Simulation summary

According to r²SCAN, CsSbF4 (C2) has an atomic volume of 21.7 Å³ per atom. In the lab, CsSbF4 (Pbam) shows a volume of 20.03 Å³/atom (diffraction).

According to r²SCAN, TlHBr2 (I4/mcm) has an atomic volume of 28.0 Å³ per atom.

According to GGA-PBEsol, V5Ru3 (P4/mmm) has an atomic volume of 13.0 Å³ per atom.

According to r2SCAN+D3(BJ), Zr2TiS4Se2 (P3m1) (+3% uniaxial deformation along [11-20]) has an atomic volume of 22.8 Å³ per atom.

At the r²SCAN level, In4NP2As (P3m1) shows an atomic volume of 23.7 Å³ per atom.

According to r²SCAN, Sr2GaSiN (P2_1/m) has an atomic volume of 23.2 Å³ per atom.

At the HISS level, MnCo2Ge (Fm-3m) (remark: doubtful) shows an atomic volume of 13.8 Å³ per atom.

At the HSE level, strontium aluminum niobate (Sr2AlNbO6) (Fm-3m) (under biaxial strain of +0.75% in the (111) plane) shows an atomic volume of 11.9 Å³ per atom.

According to HSE, Mg2GdAg (I4/mmm) (at 4.5 GPa) has an atomic volume of 20.7 Å³ per atom.

According to r²SCAN, rhombohedral double perovskite Ba2BiTaO6 (at 6 GPa) has an atomic volume of 15.2 Å³ per atom.

At the GGA-PBEsol level, Ti3Cu4 (I4/mmm) (under biaxial strain of +1.2% in the (001) plane) shows an atomic volume of 13.6 Å³ per atom. When unstrained Ti3Cu4 (I4/mmm) is measured, the volume is 13.86 Å³/atom (diffraction).

According to MACE-MPA-0 (machine-learned potential), CdZn2Se3 (P3m1) has an atomic volume of 25.8 Å³ per atom.

At the rVV10 level, 2H-TaTe2 (P63/mmc) shows an atomic volume of 28.3 Å³ per atom. Measurements on TaTe2 (C2/m) find a volume of 26.32 Å³/atom (diffraction).

At the GGA-PBEsol level, Fe5Ge2Si (Fmmm) (remark: not the ground state) shows an atomic volume of 11.0 Å³ per atom.

At the r2SCAN+D3(BJ) level, TeO2H2 (P4/mmm) (remark: doubtful: two programs disagree under rev-vdW-DF2) shows an atomic volume of 21.4 Å³ per atom.

According to PET-OMat-S (machine-learned potential), ZrSiS4 (I4_1/amd) has an atomic volume of 21.6 Å³ per atom.

According to GGA-PBEsol, SrZn2Ga2 (P4/nmm) has an atomic volume of 19.7 Å³ per atom.

According to GGA-PBEsol, HgSbP (R3m) has an atomic volume of 24.7 Å³ per atom.

According to SevenNet-0 (machine-learned potential), Ag2InSbSe4 (F222) has an atomic volume of 24.0 Å³ per atom.

According to r²SCAN, PbHgTe2 (C2/m) (atomic ordering with C2/m symmetry) has an atomic volume of 31.6 Å³ per atom.

According to BEEF-vdW, Hf5Bi4 (I4/m) has an atomic volume of 26.3 Å³ per atom.

At the GGA-PBEsol level, Si3CO8 (C2) shows an atomic volume of 14.1 Å³ per atom.

At the LDA level, L10 TiIr (+1.6% uniaxial deformation along [110]) shows an atomic volume of 14.4 Å³ per atom. As measured, unstrained TiIr (P4/mmm) has a volume of 15.21 Å³/atom (diffraction).

According to PBEsol+D3, SbS (P-3m1) (remark: doubtful: it relaxed to a cell whose proportions differ from the given one's by over 8%) has an atomic volume of 23.9 Å³ per atom.

According to PET-OMat-S (machine-learned potential), HfTa2NbC3 (R3m) has an atomic volume of 12.9 Å³ per atom.

At the PET-OMat-S (machine-learned potential) level, NbW3Mo (Fmm2) (at 8 GPa) shows an atomic volume of 16.0 Å³ per atom.

According to r²SCAN, CuFeBr2I2 (P1) (under biaxial strain of +1% in the (010) plane) has an atomic volume of 34.1 Å³ per atom.

At the HSE level, LiGeBiSe3 (Pm) shows an atomic volume of 24.3 Å³ per atom.

According to GGA-PBEsol, V4Al3 (I4/mmm) has an atomic volume of 14.0 Å³ per atom.

According to r2SCAN+D3(BJ)-ATM, ε-Ag3Sn has an atomic volume of 18.5 Å³ per atom. In experiments on it, the volume is 18.49 Å³/atom (diffraction).

At the r²SCAN level, Au3AgIn3Sb2 (I-4m2) (under biaxial strain of -3% in the (110) plane) shows an atomic volume of 23.7 Å³ per atom.

At the MACE-MPA-0 (machine-learned potential) level, Cu3VSe2Te2 (R3m) shows an atomic volume of 24.5 Å³ per atom.